Computed values

The (301) surface of filled skutterudite LaRu4As12 [Im-3] was studied in r2SCAN, where its surface energy equals 1.30 J/m2.
Within r2SCAN+rVV10, La3PtSi3 [Imm2] is found to have a shear modulus of 34 GPa and a Young's modulus of 89 GPa.
The (100) surface of SrSm2Se4 [I-42d] was studied in r2SCAN+rVV10, where its surface energy equals 0.80 J/m2.
InBiBa2S5 [#36] was studied in r2SCAN+rVV10, where its density equals 5.15 g/cm³, its energy above competing phases equals -21 meV/atom and its cohesive energy equals 4.30 eV/atom. In the lab, it shows a density of 5.118 g/cm³ (single crystal, 293 K, X-ray density, single-crystal X-ray diffraction).
Within r2SCAN, PtBaGe [#198] is found to have a density of 8.59 g/cm³, an energy above competing phases of -177 meV/atom, a cohesive energy of 4.88 eV/atom and a states at Fermi level of 0.20 per eV per atom.
Within r2SCAN+rVV10, without spin-orbit coupling, averaged at 300 K, over all directions, MoSc2O6 [#150] is found to have a mean hole mass of 5.22 mₑ.
ZrCu2Ba2Se5 [#12] was studied in r2SCAN, where its shear modulus equals 27 GPa and its Young's modulus equals 70 GPa.
A (100)-oriented surface of o-MgB12C2 was studied in band alignment in G0W0 (on r2SCAN's bands), where its ionisation energy by G0W0 equals 6.02 eV and its electron affinity by G0W0 equals 2.85 eV.
NiSb2O4 [P42/mbc] was studied in r2SCAN+U, where its shear modulus equals 22 GPa and its Young's modulus equals 59 GPa.
Within r2SCAN+U, CrVO4-type VFeO4 is found to have a magnetic moment of 0.00 μB/atom.
TiBa2S4 [#62] was studied in G₀W₀@r2SCAN (with r2SCAN's spin-orbit coupling added), where its calculated least direct gap by G0W0 with spin-orbit coupling equals 3.55 eV and its calculated excess of the least direct gap over the band gap by G0W0 with spin-orbit coupling equals 0.00 eV.
Within HSE06, YbLiO2 [#141] is found to have a calculated band gap of 4.80 eV.
Within PBEsol, Zr2CSe MAX phase is found to have a shear modulus of 115 GPa and a Young's modulus of 281 GPa.
Tl3F5 [#62] was studied in r2SCAN, where its bulk modulus equals 44 GPa.
Within r2SCAN, double perovskite MgLa2GeO6 is found to have a static dielectric constant of 25.7.
Within DD-r2SCANH with spin-orbit coupling, NbZrO4F [#17] is found to have an excess of the least direct gap over the band gap by DD-r2SCANH of 0.03 eV.
CdCu2O4 [#88] was studied in r2SCAN (remark: no self-trapped carrier was found), where its hole self-trapping energy equals 0.00 eV.
η6-Cu5Sn4 [C2] was studied in r2SCAN, where its volume equals 17.5 Å³/atom.
Bi2SrNa [#123] was studied in r2SCAN+rVV10, where its magnetic moment equals 0.00 μB/atom.
Within HSE06, WCr7Cs24O28 [#1] is found to have a calculated band gap of 2.18 eV.
chalcopyrite BeSnAs2 [I-42d] was studied in py-sc-fermi, on r2SCAN's energies with HSE06's band edges, where its Fermi level at 700 K, above the valence-band top equals 0.30 eV and its log10 of the free holes per cm³ at 700 K equals 17.6.
Within r2SCAN, Mg2Y13 [#2] is found to have a volume of 32.0 Å³/atom.
Within r2SCAN+rVV10, CdCl2 [#166] is found to have a volume of 24.7 Å³/atom. Experiment gives it a volume of 24.94 Å³/atom (diffraction).
In2Ti3ZrN2 [#156] was studied in r2SCANh, where its calculated band gap equals 0.00 eV.